DFT results

Crystal, Symmetry, expt., Functional, Cell volume per atom [Å³/atom]
Ta3Sn, Pm-3n, volume = 18.36 Å³/atom (diffraction), r2SCAN, 19
Pb2Si3O8, I-43m, -, r2SCAN, 14
BaCu2Si, R-3m, -, PBEsol, 21
vanadium dioxide fluoride, Cc, -, r²SCAN+rVV10, 12
Ag2AlIO6, Fm-3m, -, r2SCAN, 11
Mg2PtGa, F-43m, -, r2SCAN, 16
LiH, P63/mmc, LiH (Fm-3m): volume = 8.16 Å³/atom (diffraction), r2SCAN, 9
CaPt3P, P4/nmm, -, r²SCAN+rVV10, 17
Be2HfN2, P6_3/mmc, -, r2SCAN, 8
Li2Pt2ZnGe2, Pmm2, -, PBEsol, 15
LiBi3O4Cl2, Amm2, -, r²SCAN+rVV10, 18
YThP2, Pmmn, -, r2SCAN, 24
β-TeO2, Pbca, volume = 15.36 Å³/atom (diffraction), r²SCAN+rVV10, 15
NaLi2, Fd-3m, -, r2SCAN, 27
InThI, P4/nmm, -, r²SCAN+rVV10, 30
barium yttrium tantalate, Fm-3m, -, r2SCAN, 15